Crystal	Space group	System	experimental value	Method	V/N [A^3/atom]
SiTiY	P4/nmm	-	-	OFR2	20.2
Au$_2$PdSn$_4$	R-3m	+2% uniaxial strain along [0001]	-	optB88-vdW	24.9
AlLa$_2$Si$_2$	Immm	-	-	OFR2	23.1
Cd$_3$MgS$_3$Te	P3m1	-	-	PET-OMAD-S (machine-learned potential)	26.3
Cd6Te5Se	Cm	+1.5% biaxial strain in the (010) plane	-	bond-order (force field)	33.5
Ag$_2$Cl$_6$Zr	R-3	-	-	r²SCAN+SOC	25.4
MoO$_3$W	R3c	-	-	PBEsol	10.4
Mo$_2$Ti	Fd-3m	-	-	TPSS	16.8
Al$_2$MgO$_4$ spinel	Fd-3m	+1.2% uniaxial strain along [111]	unstrained Al2MgO4 (Fd-3m): volume 9.45 Å³/atom (diffraction)	r²SCAN+D3(BJ)	9.4
Al$_2$CuNiRu$_2$Ti$_2$	P-4m2	-	-	LAK	13.9
GeSi$_2$Sn	P3m1	at 0.5 GPa	-	GFN1-xTB (tight binding)	24.4
AuLaSn	P6$_3$mc	+2% biaxial strain in the (0001) plane	-	r2SCAN	26.7